sodium hexafluorobismuthate [#225], on the lattice of NaSbF6; DFT (PBEsol); static ε_r 3.8
BiSbTe₂ [#156], -1.2% uniaxial strain along [1-100]; PBE+D3(BJ); mean atomic volume 32.8 Å^3/atom
MgZnO2 [P3m1], +3% biaxial strain in the (0001) plane, other dimensions held; DFT (LDA); strain energy 20.40 meV per atom; mean in-plane stress (negative in compression) 8.985 GPa
Hf2Nb3N5 [R-3m]; PET-OMat-S (machine-learned potential); single-crystal elastic constant C44 164.6 GPa; ν_VRH 0.338; polycrystalline P-wave velocity 6.228 km s⁻¹; transverse elastic wave velocity in the polycrystal 3.078 km s⁻¹; θ_D from elastic constants 458.4 K
diyttrium triselenide, free-standing 2D crystal; DFT (PBEsol); heat of formation -1.82 eV/atom
Ga₃LuO₆ (gallium lutetium oxide) [#146]; MACE-MPA-0 (machine-learned potential) (remark: without LO-TO splitting); highest Γ-point phonon frequency 631 cm-1
TiV₂NbO₈ (titanium vanadium niobium oxide) [#71], +0.75% shear strain between [100] and [001]; SevenNet-0 (machine-learned potential); strain energy 0.130 meV per atom; shear stress component 0.504 GPa
tantalum(IV) oxide [#205]; rVV10; calculated bandgap energy 0.00 eV [experimental value: TaO2 (P42/mnm): band gap 0.3 eV (film, spectroscopic ellipsometry)]
zinc aluminum sulfide [#227], -0.8% uniaxial strain along [110]; PET-OMat-S (machine-learned potential); mean atomic volume 18.2 Å^3/atom [experimental value: unstrained ZnAl2S4 (Fd-3m): volume 17.88 Å³/atom (diffraction)]
HfSnO4 [I41md], at 15 GPa; revTPSS; electron effective mass m* 0.33 m0
GdY [R-3m]; PET-OMat-S (machine-learned potential) (remark: not the ground state; without LO-TO splitting); highest Γ-point phonon frequency 96 cm-1
Ti2HgC2 [P4mm], +1.5% uniaxial strain along [110], other dimensions held; DFT (LDA); calculated bandgap energy 0.00 eV
Pt-Ag-Cu compound PtAgCu₃ [#160]; LDA (VWN); density of states within about 0.2 eV of the Fermi energy 0.336 states/eV per atom
γ-gallium monoselenide [#160]; PBE+D3(BJ); calculated E_g^dir 0.777 eV [experimental value: band gap 2.0 eV]
Sc₄AlN₅ (scandium aluminum nitride) [#166], +1.8% shear strain between [11-20] and [0001]; MACE-MPA-0 (machine-learned potential); strain energy 1.555 meV per atom; shear stress component 2.540 GPa
Nb-Co compound NbCo₂ [#164]; DFT (PBEsol); magnetization M 0.89 μB per atom
Hf-Ti compound HfTi [#221]; DFT (PBEsol); heat of formation 0.13 eV/atom
Hf₂TiWN₄ (hafnium titanium tungsten nitride) [#10]; MACE-MPA-0 (machine-learned potential); wavenumber of the lowest-lying optical phonon at the Brillouin zone centre (negative if imaginary) -65.73 cm-1
InAlSb₂ (indium aluminum antimonide) [#115], +2.4% uniaxial strain along [001], other dimensions held; DFT (PBEsol); hole effective mass (harmonic mean over directions) 0.064 m0; strain energy 3.258 meV per atom; σ (uniaxial, tension positive) 1.643 GPa
MgHfInC (magnesium hafnium indium carbide) [#187]; SevenNet-l3i5 (machine-learned potential); isotropic shear modulus μ (Hill approximation) 32.01 GPa; modulus of elasticity (Hill average) 83.68 GPa; single-crystal elastic constant C11 156.5 GPa; single-crystal elastic constant C12 56.73 GPa; single-crystal elastic constant C13 33.85 GPa; single-crystal elastic constant C33 107.0 GPa
CsPbF₂I [#47]; PBE+D3(BJ); hole effective mass (harmonic mean over directions) 1.780 m0
BaSrOSe [#123], at 4 GPa; DFT (PBE); volumetric strain -6.959 %
Li₂Mn₃GaO₈ (lithium manganese gallium oxide) [#166], at 16 GPa; LDA+U; magnetization M 0.71 μB per atom
ZrTa₄C₅ (zirconium tantalum carbide) [#166], -1.5% biaxial strain in the (0001) plane; PET-OMAD-S (machine-learned potential); strain energy 7.349 meV per atom; mean in-plane stress (negative in compression) -7.086 GPa